| Compound | Space group | Case | Method | Remark | Result | observed |
|---|---|---|---|---|---|---|
| HgZnSe2 | P3m1, trigonal | using the HgZnS2 cell parameters | DFT-HSE06 | without LO-TO splitting | top optical phonon 269 cm⁻¹ | - |
| CaMgZn2Ga | I-4m2, tetragonal | - | HSE03 | - | lowest optical phonon at the zone centre (negative if imaginary) 97.50 cm⁻¹ | - |
| Al5C3N | P63mc | - | DFT-PBEsol | - | static permittivity 15.3 | - |
| Sr3Al | P4/mmm, tetragonal | - | r2SCAN+rVV10 | - | energy of formation -0.06 eV per atom | - |
| Y3Pt2Ga | P4/mmm, tetragonal | - | HSE12s | - | calculated band gap 0.00 eV | - |
| Ti2Pt2GeSi | P-4m2, tetragonal | - | DFT-PBEsol | - | energy of formation -0.94 eV per atom | - |
| Ga2BAs3 | I-4m2, tetragonal | (001) plane strained biaxially by +3%, remaining dimensions unchanged | PBEsol+D3(BJ) | - | calculated smallest direct gap 0.421 eV | - |
| face-centered cubic iridium | - | - | r2SCAN+rVV10 | - | density of states within about 0.2 eV of the Fermi level 0.885 states/eV per atom; mean Fermi velocity 8.084 10⁵ m/s; Drude plasma energy (mean over directions) 10.72 eV; resistivity times mean free path, ρλ (mean over directions) 3.749 10⁻¹⁶ Ω m² | Ir (Fm-3m): product of resistivity and mean free path = 3.8 10⁻¹⁶ Ω m² (film, 295 K, by Fuchs' model, Fuchs-Sondheimer fit of resistivity against thickness) |
| magnesium hexafluorostannate | Fm-3m, cubic | - | DFT (LDA) | - | mean electron mass 0.59 electron masses | - |
| Sn2PtS4Se2 | P3m1, trigonal | using the Ti2PtS4Se2 cell parameters | rVV10 | - | lowest optical phonon at the zone centre (negative if imaginary) 29.00 cm⁻¹ | - |
| CoGe | Pnma | on the lattice of CoSi | PBEsol+SOC | - | density of states within about 0.4 eV of the Fermi level 0.586 states/eV per atom; largest spin moment on one atom 0.113 μB; largest orbital moment on one atom, in size 0.005 μB | - |
| YAgOS | R-3m | - | DFT-r2SCAN | - | calculated band gap 1.40 eV | - |
| Ga2Al2BAs5 | R3m | - | DFT-r2SCAN | - | mean electron mass 0.10 electron masses | - |
| Mg2ZnS3 | Cc | - | SCAN+rVV10 | - | calculated smallest direct gap 3.521 eV | - |
| RbCrF6 | R-3, rhombohedral | - | HSEsol | - | net moment 0.12 μB per atom | - |
| TaNb3Mo4 | Pmmm, orthorhombic | - | PET-OMat-S (machine-learned potential) | - | lowest optical phonon at the zone centre (negative if imaginary) 83.98 cm⁻¹ | - |